DFT results

alpha-GeSe, nanosheet, 1 ML by DFT (LDA) → VBM depth below vacuum 5.0 eV [experiment: GeSe (orthorhombic (GeS-type, Pnma)): ionisation energy 5.47 eV (photoemission)]
tetragonal CdAlInTe4 (I-4) by DFT-PBE (remark: doubtful) → low-frequency dielectric constant 12